Calculated properties

Zr₂SnS₆ (zirconium tin sulfide) (C2/m, #12) by r2SCAN+rVV10+SOC => ΔE_f -1.4 eV/atom
Ti-V-Al compound TiVAl₂ (P4/mmm, #123) by DFT-LDA => ΔE_f -0.3 eV/atom
Ag₃PSe₄ (Pmn2₁, #31) by evGW0@r2SCAN => calculated minimum direct band gap 1.488 eV
Hf₃Al₂B₄ (hafnium aluminum boride) (R32, #155) by GGA-PBEsol => bulk modulus K 183 GPa
La₃Cs₃Te₅S (Cm, #8) by r²SCAN => mean atomic volume 42 Å^3/atom
TiOs2Ge (Fm-3m) by MACE-MPA-0 (machine-learned potential) => mean atomic volume 14 Å^3/atom
Al₃PAsSb (P3m1, #156) by HSE => mean atomic volume 24 Å^3/atom
germanium dioxide (I4̄2d, #122) by r²SCAN => mean atomic volume 16 Å^3/atom [experiment: GeO2 (P42/mnm): volume 9.20 Å³/atom (diffraction)]